Compound, Symmetry, Functional, Volume [Å³/atom], expt.
PbCdSeTe, P3m1, PET-OMAD-S+D3(BJ) (machine-learned potential), 35.7, -
Ga₄PtRhLi₂, R3̄m, PBE, 14.4, -
CaAs₃, C2/m, PET-OMAD-S (machine-learned potential), 22.2, CaAs3 (P-1): volume = 22.86 Å³/atom (diffraction)
CdAs, Pbca, PBEsol, 23.2, -
SiGe7, P-43m, LDA, 21.5, -
ordered InAl₀.₅Ga₀.₅O₃, R3, PBE, 11.3, -
NbTiHfN₃, C2, r2SCAN, 10.7, -
PdFe, P6̄m2, PBE, 13.9, -
CdAu, R3̄m, PBEsol, 18.3, CdAu (Pm-3m): volume = 18.30 Å³/atom (diffraction)
2H graphite (C), -, LDA, 8.6, volume = 8.82 Å³/atom (diffraction)
ordered Sn₀.₅Si₀.₅O₂, I4₁/amd, PBE, 11.2, -
ZnCdS2, P-4m2, LDA, 21.2, -